First-principles data

Crystal & Space group & Case & Theory & Remark & Result & measured \\
\hline
B20 CoSi & P213 & dilute Sn solute & r²SCAN & - & Si-site substitutional solution enthalpy of Sn 1.77 eV; E_sol(Sn_Si) at the solubility limit 1.77 eV; relaxation volume of Sn on the Si site 9.7 Å3 & - \\
carbon dioxide-I & - & - & r2SCAN+rVV10 & - & bulk modulus K 13 GPa & bulk modulus = 8 GPa (from measured speeds of sound) \\
CuAu-ordered In0.5Ga0.5P & No. 115 & Mn at the In position (Mn_In) & the study of a defect (r2SCAN, against HSE06's band edges) & - & defect formation enthalpy at mid-gap EF under the growth conditions most favourable to the defect 0.48 eV & - \\
Ca8BiTa11O38 & No. 3 & - & r2SCANh & - & formation energy -3.1 eV/atom & - \\
CsSnTeSe2 & P-1 & (001) surface & r2SCAN+rVV10 & - & IP 4.7 eV & - \\
WRh7 & Cmmm & - & r²SCAN & - & volume 14 Å^3/atom & - \\
CuHgInTe3 & No. 8 & - & derived from HSE06, and from the study of doping limits (r2SCAN+rVV10, against HSE06's band edges) & - & separation of the n-type and p-type Fermi-level pinning energies 0.46 eV & - \\
InAsO3 & R3m & - & HSE06 (on a learned potential's structures, which DFT didn't relax again where its forces were small, with any size correction from that potential's own relaxations, and in HSE06's lattice) & - & Em (Cu_i, lowest-barrier path, HSE06) 0.701 eV & - \\
Nb4NiSi & No. 124 & - & r2SCAN+rVV10 & - & density 8.01 g cm⁻³; energy above the lowest-energy combination of other phases 49 meV per atom; atomization energy per atom 6.54 eV/atom; total DOS at the Fermi energy 0.85 per eV per atom & - \\
AgCd2InS4 & No. 31 & (110) face, slab: large & the study of adsorption in HSE06 (starting from r2SCAN's structures) & - & CO adsorption energy (HSE06) -0.21 eV & - \\
CrTiN2 & No. 166 & (10-17) face & r2SCAN+rVV10 & - & WF 3.6 eV & - \\
Ti5CN4 & R-3m & (10-17) surface & r2SCAN+rVV10 & - & WF 3.0 eV & - \\
Cs2SnAs2 & No. 72 & - & an optimally tuned hybrid with spin-orbit coupling & - & calculated band-gap energy 2.0 eV & - \\
SrGe(BO3)2 & No. 148 & - & r²SCAN & - & density 4.26 g cm⁻³; energy above the lowest-energy combination of other phases 14 meV per atom; atomization energy per atom 6.10 eV/atom & - \\
ordered Zr0.75Ti0.25N & No. 166 & (01-18) face & r²SCAN & on (01−18), with the saddle 0.55 eV below the gas & dissociative adsorption barrier of gas-phase H2O (r2SCAN) 0.00 eV & - \\
La3Ni3Sn4 & I-43d & - & r²SCAN & - & bulk modulus K 75 GPa & - \\
spinel manganese ferrite & No. 227 & - & PET-OMATPES, in a cluster expansion on structures that the potential relaxed and DFT didn't & - & chemical ordering energy from a cluster expansion fitted to a machine-learning potential -20 meV per atom & - \\
ordered Zr0.5Ti1.5InN & No. 156 & (0001) face & r²SCAN & - & specific surface energy 1.9 J m-2 & - \\
CsCl-type YAg & - & (211) face & r²SCAN & - & WF 3.1 eV & - \\
scandium disilicate (Sc2Si2O7) & No. 2 & - & r²SCAN & - & rigidity modulus 54 GPa; E 136 GPa & Sc2Si2O7 (beta (type C), C2/m): Young's modulus = 229 GPa (ceramic, 300 K, nanoindentation) \\
LiNbO3-type ZnSnO3 & R3c & - & r²SCAN & - & calculated lowest direct bandgap 1.98 eV & band gap = 3.4 eV \\
ordered Mg0.5Zn0.5S & No. 115 & - & r2SCANh & - & calculated band-gap energy 3.9 eV & - \\
RbY2CuS4 & Cmcm & - & r2SCAN+rVV10 & - & volume 23 Å^3/atom & - \\
InAlS3 & No. 169 & - & r2SCAN for the defects, against the other code's G0W0 band edges & - & p-type pinning energy E_pin(p) − E_VBM(G₀W₀) 1.45 eV; depth of the n-type pinning level below the G₀W₀ quasiparticle CBM 0.06 eV & - \\
Ag26CuF27 & No. 225 & - & r²SCAN & - & volume 15 Å^3/atom & - \\
Ta3Nb2Ge4 & No. 14 & (110) face & r²SCAN & - & WF 4.1 eV & - \\
thallium cadmium triiodide (TlCdI3) & No. 62 & - & r2SCAN+rVV10 & - & electron effective mass for density of states calculations 1.48 m₀; density of states effective mass of holes mdh 1.63 m₀; closest approach in energy of the next band to the lowest conduction band in the vicinity of the CBM 0.00 eV; lightest principal electron mass 0.32 m₀; maximum directional electron effective mass 1.48 m₀; abs(Ec↑ − Ec↓) 0.00 eV & - \\
Hf3Co8Ga & No. 166 & - & r²SCAN & - & formation energy -0.2 eV/atom & - \\
Cd2PCl2 & No. 14 & - & HSE06 with spin-orbit coupling where it matters, averaged at 300 K, over all directions & - & average effective mass of holes with the HSE06 hybrid functional 0.57 m₀ & - \\
CaGe4O9 & No. 150 & carriers: electrons & HSE & - & me* (HSE06, lightest direction) 0.37 m₀; HSE06 electron effective mass along the heaviest direction 0.40 m₀; assured electron density-of-states effective mass (HSE06) 0.38 m₀; electron Fermi-surface complexity factor calculated with the HSE06 hybrid functional 1; assured electron complexity factor (HSE06) 1; minimum same-k energy spacing from the lowest conduction band to the next near the conduction band minimum in HSE06 1.77 eV & - \\
Mo3Se4 & R-3 & - & r²SCAN & on (10−11) & PZC (r2SCAN) 0.41 V; double layer capacitance per unit area, Cdl, from r²SCAN 13.6 μF/cm² & - \\
ordered Mg0.5Hg0.5Te & No. 160 & neutral Hg monovacancy (V_Hg) & r²SCAN & - & ΔM_tot per vacancy 0.00 μB & - \\